| Compound | Space group | System | Theory | Remark | Result | experiment |
|---|---|---|---|---|---|---|
| bismuth manganese hafnium sulfide Bi2MnHfS6 | C2/m | - | r²SCAN+rVV10 | - | mass density 6.41 g cm⁻³; energy relative to the most stable decomposition products 16 meV per atom; energy of cohesion 4.34 eV atom⁻¹ | - |
| scandium beryllium phosphide ScBeP | P63/mmc | - | r2SCAN meta-GGA | - | mass density 3.43 g cm⁻³; energy relative to the most stable decomposition products 115 meV per atom; energy of cohesion 4.75 eV atom⁻¹; total DOS at the Fermi energy 0.20 per eV per atom | - |
| Y2NF3 | P2/c | - | r2SCAN meta-GGA | - | mass density 4.90 g cm⁻³; energy of cohesion 6.18 eV atom⁻¹ | - |
| CaYPTe | R3m | - | HSE06 hybrid DFT | - | theoretical smallest direct gap 2.20 eV; theoretical band-gap energy (incl. SOC) 0.80 eV | - |
| CrIr2 | Cmcm | - | r2SCAN meta-GGA | - | mass density 17.69 g cm⁻³; energy of cohesion 6.08 eV atom⁻¹; total DOS at the Fermi energy 0.385 per eV per atom | - |
| YMnSiO5 | C2/c | transition: Néel | HSE06 fit to orders | - | molecular-field Néel point (HSE06 fit to ordered spin states) 35 K; HSE06 Weiss constant from a fit to ordered spin states -44 K; magnon bandwidth W from a fit to HSE06 energies of magnetic configurations 5 meV; magnon velocity from HSE06 energy mapping 2.3 km/s | - |
| barium magnesium phosphide BaMg2P2 | P-3m1 | - | r2SCAN meta-GGA | - | bulk modulus B0 55 GPa | - |
| BiNbO4 | P2/c | - | r²SCAN+rVV10 | - | ΔHf -2.35 eV atom⁻¹ | - |
| silicon(IV) selenide | P21/c | - | r²SCAN+rVV10 | - | cell volume per atom 26.6 Å³/atom | SiSe2 (Ibam): volume 28.28 Å³/atom (diffraction) |
| indium metal | I41/amd | - | r2SCAN meta-GGA | - | mass density 7.05 g cm⁻³; energy of cohesion 2.40 eV atom⁻¹; total DOS at the Fermi energy 0.432 per eV per atom | In (I4/mmm): cohesive energy 238.1 kJ/mol (atomization enthalpy at 298 K); In (distorted fcc, I4/mmm): density 7.3 g/cm³ |
| ordered Sn0.5Ge0.5 | P21/m | (201) facet | r2SCAN meta-GGA | perhaps lowered by a distortion | E_surf 0.76 J m⁻² | - |
| yttrium gallium oxide YGa3O6 | C2/c | - | r2SCAN meta-GGA | - | mass density 5.68 g cm⁻³; energy relative to the most stable decomposition products 36 meV per atom; energy of cohesion 5.51 eV atom⁻¹ | - |
| BiNbO3(O2) | P21/m | - | r²SCAN+rVV10 | - | mass density 7.17 g cm⁻³; energy relative to the most stable decomposition products 51 meV per atom; energy of cohesion 5.34 eV atom⁻¹ | - |
| SrAlSbO4 | P21/c | - | r2SCAN meta-GGA | - | theoretical band gap 2.08 eV | - |
| Na3As-type trilithium phosphide | - | - | r2SCAN meta-GGA | - | net magnetic moment μ 0.00 μ_B/atom | - |
| NaCoF3 | Cmcm | - | r²SCAN+U | - | mass density 4.05 g cm⁻³; energy relative to the most stable decomposition products 15 meV per atom | - |